Calculated properties

We ran MS2 on cerium hexaboride (space group Pm-3m) and found that its atomic volume is 9.9 Å3/atom. Experimentally, it has a volume of 10.14 Å³/atom (298 K, diffraction).
We ran evGW0 on Pb5S2I6 (space group C2/m) (on the r2SCAN+rVV10 structure) and found that its theoretical electronic band gap is 2.88 eV. When it is measured, the optical gap is 2.0 eV (approximate value, reflection spectra).
We ran r2SCAN on 2-manganese tetraphosphide (space group P-1) and found that its spin moment per Mn atom is 0.00 μ_B.
We ran PBE on KVO3 (space group Pbcm) and found that its atomic volume is 16.8 Å3/atom. In experiments on it, the volume is 15.87 Å³/atom (diffraction).
We ran RPBE on lorandite (TlAsS2) (remark: it relaxed far from the starting structure) and found that its atomic volume is 37.6 Å3/atom. In experiments on it, the volume is 25.73 Å³/atom (diffraction).
When LaSbS2Br2 (space group P21/c) is calculated with MS2, the lattice parameter a is 8.791 Å, the b is 9.251 Å, the c is 17.608 Å and the angle β between lattice vectors a and c is 103.99 degrees.
When TiBe12 (space group I4/mmm) is calculated with HSEsol, the bulk modulus is 133 GPa. Experimentally, TiBe12 (I4/mmm) has a bulk modulus of 123 GPa.
When dipotassium magnesium dicarbonate (space group R-3m) is calculated with revPBE, the atomic volume is 13.5 Å3/atom.
When gadolinium ferrite perovskite (on the r2SCAN+D3 structure) is calculated with HSE06 (remark: on the structure from r²SCAN+D3), the ε∞ is 5.11.
We ran G0W0 and the Bethe-Salpeter equation, for the lowest exciton, which may be dark or indirect on common salt (on the r2SCAN structure) and found that its theoretical optical band gap is 7.68 eV. When it is measured, the band gap is 8.97 eV.
We ran SCAN on CsIO3 (space group R3m) and found that its ΔHf is -1.08 eV per atom. In experiments on CsIO3 (cubic, Pm-3m), the formation enthalpy is -547 kJ/mol.
We ran rVV10 on rutile-type chromium(IV) oxide and found that its total magnetic moment per atom is 0.67 μ_B/atom. Experiment gives it a saturation moment per atom of 0.677 μB.
When CaCuP2O7 (space group P21/c) (on the r2SCAN+rVV10 structure) is calculated with HSE06 (remark: on the structure from r²SCAN+rVV10), the ε∞ is 2.86.
When zircon-type LuVO4 (space group I41/amd) is calculated with r2SCAN+rVV10, the atomic volume is 12.6 Å3/atom. Experimentally, it has a volume of 12.80 Å³/atom (298 K, diffraction).
When chromium heminitride (space group P-31m) is calculated with rev-vdW-DF2, the total magnetic moment per atom is 0.00 μ_B/atom.
We ran HSE06 on K2Ce(PO4)2 (space group I41/amd) and found that its lattice parameter a is 6.832 Å and its c is 17.721 Å. Experimentally, it has a = 7.032, c = 16.68 Å (diffraction).
We ran PBE+D3 on europium iridium germanide (EuIrGe3) (space group I4mm) and found that its elastic constant C33 is 170 GPa, its elastic constant C44 is 41.4 GPa and its elastic constant C66 is 44.5 GPa.
We ran SCAN on antimony selenide iodide (space group Pnma) and found that its ΔHf is -0.29 eV per atom. As measured, SbSeI (Pnma) has a formation enthalpy of -22.3 kcal/mol (vapour pressure measurement).
When Ba2CuTeO6 (space group C2/m) is calculated with BLYP (remark: it relaxed far from the starting structure; the highest of several in any direction), the wavenumber of the LO mode at the zone centre is 621 cm⁻¹.
We ran LDA on CdCl2-type nickelous iodide (remark: in its own antiferromagnetic order) and found that its total magnetic moment per atom is 0.00 μ_B/atom.
We ran HSE06 on paraelectric antimony sulphoiodide (space group Pnma) and found that its atomic volume is 32.2 Å3/atom. When it is measured, the volume is 29.73 Å³/atom (diffraction).
When Ir2S3 (space group Pbcn) is calculated with PBE, the theoretical electronic band gap is 0.75 eV.
We ran revPBE on 1T-zirconium(IV) selenide (remark: it relaxed far from the starting structure) and found that its atomic volume is 38.2 Å3/atom.
We ran HSE06+D3 on perovskite potassium trifluoromagnesate (space group Pm-3m) (remark: of the electrons alone, at long wavelengths) and found that its refractive index is 1.41 and its birefringence magnitude is 0.000. Experimentally, it has a refractive index of 1.392 (at 589 nm).